Calculated properties

| Compound | Space group | Case | Functional | Average volume per atom [Å3/atom] | experiment |
|---|---|---|---|---|---|
| BaSrNb2O6 | Fm-3m | at 10 GPa | TM | 12.9 | - |
| orthorhombic Sr2Ag3 intermetallic | Immm | - | GGA-PBEsol | 26.2 | - |
| orthorhombic Mg5S3Te2 | Imm2 | - | GGA-PBEsol | 26.3 | - |
| tetragonal BaMgAg intermetallic | P4/nmm | - | HSE | 32.9 | - |
| orthorhombic Cs2VI3F | Immm | uniaxial strain ε = +2% along [010] | GGA-PBEsol | 35.3 | - |
| tetragonal Ta4GeSi | I422 | - | GGA-PBEsol | 16.2 | - |
| pyrochlore Cd2Sb2O7 | - | - | r²SCAN | 12.4 | - |
| hexagonal NaNbTe2 (sodium niobium telluride) | P-6m2 | - | r²SCAN | 25.7 | - |
| ZrTi2O | Cmmm | - | HSE | 14.6 | - |
| SiC | P3m1 | +3% uniaxial strain along [11-20] | GGA-PBEsol | 10.5 | unstrained SiC (R3m): volume 10.34 Å³/atom (diffraction) |
| cubic MgTaIrZn intermetallic | F-43m | - | BLYP | 16.2 | - |
| cubic ZrAu2Ga intermetallic | Fm-3m | - | GGA-PBEsol | 17.8 | - |
| orthorhombic Li2Ga intermetallic | Cmcm | uniaxial strain ε = +2% along [010] | HSE | 15.5 | unstrained Li2Ga (Cmcm): volume 15.83 Å³/atom (diffraction) |
| orthorhombic GaAl3N4 (gallium aluminum nitride) | Amm2 | uniaxial strain ε = +2% along [100] | GGA-PBEsol | 10.8 | - |
| Li4CuAsBrCl | Imm2 | - | r²SCAN | 22.1 | - |
| triclinic MgBePb2P2As2 | P1 | - | TPSS | 25.3 | - |
| cubic InZn intermetallic | Fd-3m | - | TPSS | 20.9 | - |
| tetragonal Ti2SiC | P4/mmm | uniaxial strain ε = -1% along [100] | SevenNet-l3i5 (machine-learned potential) | 13.6 | - |
| KNa5O2S | Cm | - | DFT-LDA | 20.2 | - |
| tetragonal Ir2Al3 intermetallic | I4/mmm | - | HSE | 13.8 | - |
| Ga2NP | R3m | +1% uniaxial strain along [1-100] | PET-MAD-S 1.6 (machine-learned potential) | 15.7 | - |
| tetragonal MgGeP2 | I-42d | - | MS0 | 22.0 | - |
| orthorhombic ScGaAl2N4 (scandium gallium aluminum nitride) | Pmm2 | - | r²SCAN | 11.6 | - |
| tetragonal Ba2MgS2Cl2 | I4/mmm | - | PET-OMAD-S (machine-learned potential) | 27.0 | - |